Ag2GaAlSe4 in #82 / PET-OMAD-S (machine-learned potential) / bulk modulus B0 58 GPa
BiSbSeTe2, free-standing 2D crystal, two layers, parallel, Te over Sb / PBEsol+D3 (remark: doubtful) / EA 4.55 eV
TaWC2 in #156 / LDA (remark: doubtful) / unit-cell parameter c 5.654 Å
TiSiN2O in Cc / SevenNet-l3i5 (machine-learned potential) / average volume per atom 14.4 Å3/atom
AgIr in P4/mmm, 1 + 1 superlattice / TPSS / direction-averaged Drude plasma frequency 7.122 eV / free-carrier plasma energy in the ab plane 8.119 eV / ħω_p,c 4.506 eV / direction-averaged resistivity scaling figure of merit (ρ0λ) 5.072 10⁻¹⁶ Ω m² / basal-plane resistivity scaling figure of merit (ρ0λ) 4.014 10⁻¹⁶ Ω m² / ρλ along the c-axis 10.74 10⁻¹⁶ Ω m²
fct PtFe / MS2 / average volume per atom 13.6 Å3/atom; vs experimental value: volume = 13.80 Å³/atom (diffraction)
AsSbSe2Te, free-standing 2D crystal, two layers, turned 180°, Se over Te / HSE06@PBE / calculated band gap 0.81 eV
HfGeZr2O8 in #1, 2 + 2 superlattice / r2SCAN / effective mass of electrons 1.64 m_e
Li2TaNbO6 in R3 / SevenNet-0 (machine-learned potential) / average volume per atom 11.0 Å3/atom
HfSTe, sheet, two layers, turned 180°, Te over Te / MS2 / workfunction 4.81 eV
PdFe2 in #139 / RPBE / total magnetic moment per atom 1.99 μB/atom
MgCdTe2 in #115 / PBEsol / average volume per atom 33.8 Å3/atom
Pb2STe in #6 / MACE-MPA-0 (machine-learned potential) / average volume per atom 33.2 Å3/atom
BiFeO3 (bismuth iron oxide) in #161 / PBEsol (remark: not the ground state) / near-Fermi-level density of states (DOS, window half-width ≈ 0.4 eV) 0.602 states/eV per atom / degree of spin polarisation around EF -57.79 % / largest on-site spin moment 2.794 μB; vs experimental value: ordered moment = 3.75 μB (R3c, for Fe)
PtNiSiGe in #4, 2 + 2 superlattice / PET-OMat-S (machine-learned potential) / bulk modulus B0 144 GPa
WSe2 (tungsten(IV) selenide), free-standing 2D crystal, two layers, turned 180°, Se over Se / rev-vdW-DF2 / calculated band gap 1.47 eV